Task: estimate the B1WC result for C2H5O3Re (P21/c) (at 1.5 GPa).
Answer: calculated minimum direct band gap 4.989 eV

Q: What does DFT-HSE06 give for ZrPt5Co2 (I4/mmm) ((100)-layered antiferromagnetic order)?
A: The density of states within about 0.4 eV of the Fermi energy is 0.274 states/eV per atom, the maximum site-projected spin moment is 2.525 μB and the energy relative to the ferromagnetically initialized state is -3.49 meV per Co atom.

Q: What does TASK give for Rb2TaNbO6 (Imm2) (+2.25% shear strain between [010] and [100])?
A: The calculated energy band gap is 3.4 eV.

Q: What does SCAN give for PtNiAl2 (P4/mmm)?
A: The density of states within about 0.2 eV of the Fermi energy is 0.367 states/eV per atom and the average band velocity magnitude at E_F is 7.817 10⁵ m/s.

Q: What does DFT-r2SCAN give for Sn4SSe3 (C2/m) (-2.4% strain applied along the [001] axis)?
A: The longest Sn–X distance (X = first-shell neighbor) is 3.007 Å and the average Poisson strain is 0.790 %.

Q: What does r²SCAN+D3(BJ) give for PbZn3Te4 (R3m) (remark: doubtful: it includes the strain energy of another functional's geometry)?
A: The formation energy is -0.4 eV atom⁻¹.

Q: What does CHGNet 0.3.0 (machine-learned potential) give for V2PdAuS4 (P312) (-0.5% strain applied along the [0001] axis)?
A: The volume per atom is 17 Å³/atom.

Task: estimate the DFT-PBEsol result for Ba2SrIn3Ge3H3 (R3).
Answer: formation energy -0.5 eV atom⁻¹

Q: What does DFT-HSE06 give for Sn4CGe3 (P3m1) (+1.8% [0001]/[1-100] shear strain)?
A: The calculated energy band gap is 0.0 eV.

Task: estimate the N12-SX result for Ga6Se5S (P3m1).
Answer: calculated minimum direct band gap 1.974 eV

Task: estimate the DFT-PBEsol result for Al6S2OSe6 (Imm2).
Answer: conduction-band effective mass 0.23 m₀

Task: estimate the DFT-PBEsol result for Ca3GeO (Imma).
Answer: volume per atom 20 Å³/atom
When Ca3GeO (Pm-3m) is measured, the volume is 21.14 Å³/atom (diffraction).

Task: estimate the SevenNet-l3i5 (machine-learned potential) result for Fe3Pd8 (C2/m) (remark: without LO-TO splitting).
Answer: highest phonon wavenumber at q = 0 (without LO–TO splitting) 219 cm^-1

Q: What does DFT-PBEsol give for ScAsS4 (I-4)?
A: The conduction-band effective mass is 1.95 m₀.

Task: estimate the DFT-PBEsol result for NbMnPd6 (P4/mmm) (at 10 GPa).
Answer: incompressibility 251 GPa

Q: What does DFT-r2SCAN give for ScNb2O6 (P21) (+1% strain applied along the [100] axis)?
A: The volume per atom is 12 Å³/atom.